Calculated properties

| compound | space group | case | theory | remark | result | experiment |
|---|---|---|---|---|---|---|
| trigonal GeBi4Te7 | #164 | - | HSE06@PBE | - | theoretical widest gap near the Fermi level 0.679 eV; theoretical gap between filled and empty levels 0.679 eV | band gap = 0.22 eV (0 K, intrinsic conductivity against temperature) |
| trigonal TiMoSSe3 | #156 | neutral selenium-on-molybdenum antisite defect (Se_Mo), cell size N_atoms = 24 | PBE+D3(BJ) | - | mean outward shift of the defect site's first shell of neighbours 0.114 Å; largest shift of a host atom 0.206 Å | - |
| TiTaSi2 | Immm | As substituting for Si, under +1% of biaxial strain in the (010) plane (on the ordered crystal's own axes), 1 in 16 | DFT (PBE) | doubtful | substitution energy 0.09 eV | - |
| monoclinic AgPS3 | #12 | - | DFT (PBEsol) | - | volume 20.8 Å³/atom | volume = 21.13 Å³/atom (diffraction) |
| rhombohedral Zn5S2Se2Te | #160 | - | DFT (PBE) | - | lattice constant a 4.032 Å; lattice constant c 49.54 Å; density 4.831 g/cm³; mean distance to the nearest neighbour 2.425 Å; shortest distance between two atoms 2.336 Å | - |
| monoclinic Ga2YInAl2N6 | #8 | - | DFT (PBE) | doubtful: it includes the strain energy of another functional's geometry | energy of mixing from GaInAlN3 and GaYAlN3 in the C2/m structure -1.053 meV/atom | - |
| orthorhombic TaWMo (010) | #42 | thickness t = 11.5 Å | EAM (force field) | - | surface energy 2.25 J/m2 | - |
| B2 CoFe | Pm-3m | (110) surface, 8.0 Å film | DFT (PBEsol) | doubtful: it includes the strain energy of another functional's geometry | surface energy 2.62 J/m2 | - |
| monoclinic CoIr2Ni5Si8 | #6 | - | GFN1-xTB (tight binding) | - | volume 14.0 Å³/atom | - |
| tetragonal Si8C5Ge3 | #81 | - | TPSS | - | theoretical gap between filled and empty levels 0.195 eV | - |
| bcc elemental iron (111) | #229 | thickness t = 5.6 Å | PET-OMat-S (machine-learned potential) | - | surface energy 2.77 J/m2 | Fe (δ, Im-3m): mean surface energy = 2.22 J/m² (high temperature, near melting point) |
| ordered W0.5Mo0.5 | - | (001) thin film, ~13 Å thick ({110} of the parent cubic lattice), outermost Mo replaced by Nb | PBEsol+SOC | doubtful: the average over energy may be far from the value at the Fermi level itself, and can even change the other way | density of states within about 0.2 eV of the Fermi level 0.717 states/eV per atom | - |